formula & space group & theory & remark & net magnetization [Bohr magnetons per atom] & lab value \\
\hline
Nb2WB2 & P4/mbm & r2SCAN & - & 0.00 & - \\
ordered AuBr$_{0.5}$Cl$_{0.5}$ & I4$_1$md & r2SCAN+rVV10 & - & 0.00 & - \\
Ce1 Fe5 Rh10 & I4/mmm, #139 & r2SCAN & - & 0.00 & - \\
GdWB$_3$ & P2$_1$/m & r2SCAN & - & 0.00 & - \\
Lu2Ru3Cd & P63/mmc & r2SCAN & - & 0.00 & - \\
LiLaSnP$_2$ & Cmc2$_1$ & r2SCAN & - & 0.00 & - \\
GdScAl$_2$ & Fm$\bar{3}$m & r2SCAN & - & 0.00 & - \\
Zr$_3$Pd$_3$Ga$_2$Sb & P3m1 & r2SCAN & - & 0.00 & - \\
FeGaN$_2$ & I$\bar{4}$2d & r2SCAN & - & 0.00 & - \\
Pb$_2$MgWO$_6$ (lead magnesium tungstate) & C2 & r2SCAN & - & 0.00 & - \\
LiIrSi & I4mm & PBE & - & 0.00 & - \\
Ce$_2$W$_9$O$_{27}$ & Pmmm & r2SCAN & the magnetic order is undecided & 0.00 & - \\
NaCuZnTe$_2$ & P3m1 & r2SCAN & - & 0.00 & - \\
KNaNi2F6 & Fm-3m & PBE & - & 0.00 & - \\
Ta$_2$ReRuSb$_2$ & I$\bar{4}$2d & PBE & - & 0.00 & - \\
CaHI (calcium hydride iodide) & P4/nmm & vdW-DF-cx & - & 0.00 & - \\
CrGeP$_2$ & I$\bar{4}$2d & PBE & - & 0.00 & - \\
PbNiF6 & R-3 & PBE & - & 0.00 & - \\
NaCaUCl$_6$ & P3 & r2SCAN+rVV10 & - & 0.00 & - \\
MoFeBa2O6 & R-3m, #166 & r2SCAN & - & 0.40 & MoFeBa2O6 (Fm-3m): saturation moment per atom 0.372 μB (polycrystal, 10 K, SQUID magnetometry) \\
Na$_2$PtAs$_2$ & Cmcm & r2SCAN & - & 0.00 & - \\
LaTcN$_3$ & C2/c & r2SCAN & - & 0.00 & - \\
RhPtAg$_2$Cd$_4$ & P4/mmm & r2SCAN+rVV10 & - & 0.00 & - \\
ordered W$_{0.5}$Mo$_{0.5}$ReB & Fmm2 & r2SCAN & - & 0.00 & - \\